Calculated properties

| Crystal | Symmetry | System | Method | Remark | Result | experiment |
|---|---|---|---|---|---|---|
| tetragonal Rb₂AgNbO₄ | I4̄2m, #121 | - | vdW-DF2 | - | CBM effective mass 0.60 m_e | - |
| tetragonal Ba₂Ag₂ZnO₂S₂ | I4/mmm, #139 | - | TASK | - | CBM effective mass 0.27 m_e | - |
| cubic Ni₃Au | Pm3̄m, #221 | - | PBEsol | - | density 12.85 g/cc; average nearest-neighbor distance ⟨dNN⟩ 2.573 Å; lattice constant a 3.639 Å; mean Ni-site bond distance (CN = 12) 2.573 Å | - |
| orthorhombic W₂CoAg | Pmm2, #25 | 6 GPa | vdW-DF | - | N(E) within ~0.2 eV of EF 0.808 states/eV per atom; Fermi-surface average of vF 3.358 10⁵ m/s | - |
| triclinic CuGeSiP₃ | P1, #1 | Cm-ordered, unlike-pair fraction 71% | SOGGA11 | - | N(E) within ~0.4 eV of EF 0.137 states/eV per atom | - |
| tetragonal LiSr₄TaNb₂O₁₂ | I4/mmm, #139 | - | evGW@r²SCAN | - | computed Eg 4.83 eV | - |
| cubic RuPtP | F4̄3m, #216 | (110) plane strained biaxially by +1% | PBEsol | - | N(E) within ~0.2 eV of EF 0.347 states/eV per atom; Fermi-surface average of vF 8.340 10⁵ m/s; strain energy per atom 2.977 meV atom⁻¹; average in-plane stress (tensile positive) 3.507 GPa | - |
| Cu2Sb-type MnAlGe | P4/nmm | +0.5% uniaxial strain along [100] | PBEsol+DMFT | - | largest screened d-shell local moment in the paramagnetic phase 1.802 μB; maximum equal-time d-shell moment 2.487 μB | - |
| tetragonal LaCoAs | I4₁md, #109 | - | r²SCAN+rVV10 | doubtful: a missing or small moment may come from starting with too little spin, or none | formation energy per atom -0.88 eV atom⁻¹ | - |
| ZnCd5Se3Te3 | Pm | - | PBEsol | - | volume 29.8 A^3/atom | - |
| monoclinic Pb₂CdS₂Se | C2/m, #12 | - | PBEsol | - | highest Γ-point phonon frequency of the simulation cell 232.8 cm^-1; energy per atom referenced to the Imm2 atomic arrangement -1.784 meV atom⁻¹ | - |
| orthorhombic PbNb₆S₁₆ | Amm2, #38 | - | HSE06 | - | computed Eg 0.00 eV | - |
| NbRu5CoAl5 | I-4m2 | - | SevenNet-l3i5 (machine-learned potential) | - | c44 68.51 GPa; Hill-averaged Poisson ratio 0.353; polycrystalline longitudinal sound velocity 6.205 km s⁻¹; polycrystalline shear wave velocity 2.958 km s⁻¹; Debye characteristic temperature from elastic data 412.3 K | - |
| monoclinic Sr₂AgAl | P2₁/m, #11 | - | r2SCAN | - | N(E) within ~0.2 eV of EF 0.612 states/eV per atom; G_Hill 11.46 GPa; Young's modulus (Voigt–Reuss–Hill average) 30.41 GPa; Hill-averaged Poisson ratio 0.327; polycrystalline longitudinal sound velocity 3.374 km s⁻¹; polycrystalline shear wave velocity 1.712 km s⁻¹ | - |
| WOBr4 | I4 | -1.5% biaxial strain in the (001) plane | B3PW91 | - | computed Eg 2.09 eV | - |
| orthorhombic Ti₅In | Cmmm, #65 | uniaxial strain ∥ [010]: -0.75% | r2SCAN | - | longest In bond length in the first coordination shell 2.979 Å | - |
| Cd3STe2 | Imm2 | - | r²SCAN+rVV10 | - | orientationally averaged effective hole mass (harmonic average) 0.229 m_e | - |
| orthorhombic MnFeZn₄ | Immm, #71 | sheared by +3.38% between the [100] and [001] axes | PBEsol+DMFT | - | largest screened d-shell local moment in the paramagnetic phase 3.063 μB; maximum equal-time d-shell moment 3.274 μB | - |
| B2 NiMn | Pm-3m | +2% uniaxial strain along [001] | HSE06 | - | magnetization M 2.50 μB per atom | - |
| rhombohedral Y₃B | R3̄m, #166 | - | r2SCAN | - | density 4.165 g/cc; average nearest-neighbor distance ⟨dNN⟩ 2.867 Å; lattice constant a 3.675 Å; length of lattice vector c 28.38 Å; mean B-site bond distance (CN = 6) 2.598 Å | - |
| tetragonal NiAu₂ | I4/mmm, #139 | - | TM | - | volume 14.8 A^3/atom | - |
| monoclinic Tl₅Br₄I | C2/m, #12 | (001) plane strained biaxially by +3% | PBEsol | - | volume 37.0 A^3/atom | - |
| CoRh2Se4 | C2/m | +5.4% shear strain between [001] and [010] | BEEF-vdW | - | computed Eg 0.00 eV | - |
| AgCrTeF2 | P4/mmm | spins 120° spiral | LDA | - | magnetization M 0.00 μB per atom | - |
| tetragonal MgScHf | I4mm, #107 | - | MS2 | - | formation energy per atom 0.00 eV atom⁻¹ | - |
| monoclinic WTaSSe₃ | C2/m, #12 | - | r²SCAN+D3(BJ) | - | mean Ta-site bond distance (CN = 6) 2.550 Å | - |
| tetragonal Mn₂Au₃ | I4/mmm, #139 | (001) plane strained biaxially by +2% | PBEsol | doubtful | MCA energy (positive for easy-axis anisotropy) 0.020 meV atom⁻¹; magnetocrystalline anisotropy energy density (positive for an easy axis) 0.196 MJ/m³ | - |
| monoclinic C₃H₉Br₂IS | C2/c, #15 | 4 GPa | HSE06 | - | volume 12.4 A^3/atom | C3H9Br2IS (C2/c) at ambient pressure: volume 15.46 Å³/atom (293 K, diffraction) |
| monoclinic Mg₃HgSSe₃ | Pm, #6 | - | PET-OMAD-S (machine-learned potential) | - | frequency of the lowest Γ-point optical mode (negative values denote imaginary frequencies) 20.03 cm^-1 | - |
| monoclinic MnFeCo₃PtNi₂ | P2/m, #10 | (001) plane strained biaxially by +3.6% | PBEsol | - | lattice constant a 5.247 Å; unit-cell parameter b 3.655 Å; length of lattice vector c 4.978 Å; density 10.44 g/cc; average nearest-neighbor distance ⟨dNN⟩ 2.448 Å; minimum first-shell distance around Fe 2.489 Å | - |
| Zr2Fe2RhPdAl2 | P-4m2 | on the lattice of Ti2Fe2RhPdAl2 | PBEsol | - | N(E) within ~0.2 eV of EF 0.465 states/eV per atom | - |
| tetragonal Pb₅Ge₃O₈ | I4mm, #107 | - | SevenNet-0 (machine-learned potential) | - | formation energy per atom -1.17 eV atom⁻¹ | - |